First-principles data

When BaAgIBr2 [C2/m] is calculated with HSE06, the calculated bandgap is 3.80 eV.
We ran r2SCAN on Rb3CuI2 [#71] (+1.5% (001) biaxial strain, out-of-plane dimension fixed) and found that its calculated bandgap is 2.61 eV.
We ran HSEsol on lithium oxide (Li2O) [#136] (+3% (001) biaxial strain, out-of-plane dimension fixed) and found that its calculated bandgap is 4.64 eV. Experimentally, unstrained Li2O (Fm-3m) has an optical gap of 6.6 eV (optical absorption).
When In3Se2S2 [#12] (-4.5% isotropic strain within the (001) plane) is calculated with HSE06, the calculated bandgap is 0.00 eV.